Simulation summary

Al9BaFe2 in P6/mmm, no. 191 / r²SCAN / bulk modulus: 79 GPa; vs lab value: bulk modulus = 75 GPa (295 K, synchrotron powder XRD to 7 GPa)
La2Li2Si3 in Cmcm, no. 63 / time-dependent r2SCAN / main EELS peak energy (TDDFT): 14.3 eV
Ag2CdSiTe4 in I-4, no. 82 / r2SCAN+rVV10 / bulk modulus: 47 GPa
AsAuS in P21/m, no. 11 / r2SCAN+rVV10 / V/N: 22.3 Å³ per atom
melilite-type Ba2Ge2O7Zn, gap: HSE06, wavelength: 589, thickness: 500 / an independent-particle absorption spectrum (r2SCAN, shifted to HSE06's gap) / calculated absorption onset relative to the band gap: 0.16 eV / refractive index at a wavelength of 589 nm: 1.76 / birefringence at 589 nm: 0.029; vs lab value: refractive index = 1.752 (at 589 nm, middle principal value)
Hf3Sc (11-21) in P63/mmc, no. 194 / r²SCAN / surface energy per unit area: 2.04 J/m²
CuNiO2 in C2/m / r2SCAN+U (remark: without LO-TO splitting) / top zone-centre optical mode: 572 cm⁻¹
MgNi3O8Zn in R3m, no. 160 / r2SCAN+U / magnetic moment: 0.00 μB/atom
Ca2Er3Te6 in C2/m, no. 12 / r2SCAN+rVV10 / mass density: 6.37 g cm⁻³ / energy relative to the most stable decomposition products: 5 meV/atom / Fermi-level density of states: 0.26 per eV per atom
LaS8Zr4 in R-3m, no. 166 / r²SCAN / magnetic moment: 0.00 μB/atom
LiZr3In4 in P4/mmm / r²SCAN / r2SCAN λ⟨ω²⟩ with spin-orbit correction where applied: 99 meV² / r2SCAN logarithmically averaged phonon energy ħω_log, with the spin-orbit coupling correction if any: 14.3 meV
Er2EuS4 in Pnma, no. 62 / r²SCAN / V/N: 23.5 Å³ per atom